Q: What does MACE-MPA-0 (machine-learned potential) give for La3CeO4 (Amm2) (at 15 GPa)?
A: The volume is 18.8 Å³ per atom.

Task: estimate the r²SCAN result for orthorhombic Au$_4$CuIn$_2$Sn (Pmm2).
Answer: volume 20.0 Å³ per atom

Q: What does rigid-ion Morse (force field) give for sillimanite (Al$_2$SiO$_5$) (ε$_{biax}$ = -3% in the (100) plane)?
A: The volume is 9.8 Å³ per atom.
In the lab, unstrained Al2SiO5 (Pnma) shows a volume of 10.35 Å³/atom (diffraction).

Q: What does GGA-PBE give for orthorhombic Ga$_5$AlSb$_6$ (C222) (ε$_{biax}$ = -3% in the (001) plane)?
A: The volume is 29.0 Å³ per atom.

Q: What does MACE-MPA-0 (machine-learned potential) give for rhombohedral AgTaS$_3$ (R3c)?
A: The volume is 20.3 Å³ per atom.
As measured, AgTaS3 (Cmc21) has a volume of 18.39 Å³/atom (diffraction).

Q: What does rev-vdW-DF2 give for tetragonal SiGe$_5$ (I$\bar{4}$m2) (4.5 GPa)?
A: The volume is 21.5 Å³ per atom.

Q: What does LDA give for B1 TiC (8 GPa)?
A: The volume is 9.4 Å³ per atom.
In the lab, TiC (Fm-3m) at ambient pressure shows a volume of 10.13 Å³/atom (diffraction).

Task: estimate the PBE+U result for monoclinic Ba$_3$V$_2$AlO$_9$ (Cm).
Answer: volume 12.8 Å³ per atom

Q: What does AM05 give for zinc-blende Si$_{0.5}$Ge$_{0.5}$?
A: The volume is 21.5 Å³ per atom.

Q: What does GGA-PBEsol give for orthorhombic HfSnO$_4$ (Cmmm) (ε$_{biax}$ = +1% in the (001) plane)?
A: The volume is 12.5 Å³ per atom.

Task: estimate the rev-vdW-DF2 result for trigonal ordered W$_{0.5}$Mo$_{0.5}$Te$_2$ (P$\bar{3}$m1) (+2% strain applied along the [0001] axis).
Answer: volume 25.9 Å³ per atom

Q: What does MACE-MPA-0 (machine-learned potential) give for orthorhombic Ge$_2$N$_2$O (Cmc2$_1$) (ε$_{biax}$ = +2.4% in the (100) plane)?
A: The volume is 14.7 Å³ per atom.
As measured, unstrained Ge2N2O (Cmc21) has a volume of 13.68 Å³/atom (diffraction).

Task: estimate the rev-vdW-DF2 result for monoclinic InI$_3$ (P2$_1$/c) (ε$_{biax}$ = -1.5% in the (001) plane).
Answer: volume 42.2 Å³ per atom

Task: estimate the PET-MAD-S 1.6 (machine-learned potential) result for AgGaB4C4 (P2/m).
Answer: volume 10.2 Å³ per atom

Task: estimate the GGA-PBE result for hexagonal Ni$_6$Si$_2$Ge (P$\bar{6}$).
Answer: volume 11.5 Å³ per atom

Q: What does PET-OMat-S+D3(BJ) (machine-learned potential) give for monoclinic ordered BiSbSe$_{1.5}$Te$_{1.5}$ (Cm) (-3% strain applied along the [010] axis)?
A: The volume is 29.9 Å³ per atom.

Task: estimate the optB88-vdW result for hexagonal ordered W$_{0.5}$Mo$_{0.5}$S$_2$ (P$\bar{6}$m2) (ε$_{biax}$ = +1.5% in the (0001) plane).
Answer: volume 18.9 Å³ per atom

Task: estimate the GGA-PBEsol result for PdNi (R-3m).
Answer: volume 12.7 Å³ per atom

Q: What does PET-MAD-S 1.6 (machine-learned potential) give for orthorhombic CdZn$_2$O$_3$ (Imm2) (ε$_{biax}$ = +3% in the (001) plane)?
A: The volume is 13.1 Å³ per atom.

Q: What does PET-OMat-S (machine-learned potential) give for rhombohedral ZrNbCN (R3m) (ε$_{biax}$ = -1% in the (0001) plane)?
A: The volume is 11.7 Å³ per atom.

Q: What does rSCAN give for TaAl (P-6m2)?
A: The volume is 17.1 Å³ per atom.

Task: estimate the PET-OMat-S (machine-learned potential) result for orthorhombic Pb$_3$S$_2$Se (Immm).
Answer: volume 28.1 Å³ per atom

Q: What does GGA-PBE give for tetragonal Ba$_2$SrPbO (P4/mmm)?
A: The volume is 32.0 Å³ per atom.

Task: estimate the vdW-DF-cx result for cubic CaY (Pm$\bar{3}$m) (-2% strain applied along the [110] axis).
Answer: volume 33.9 Å³ per atom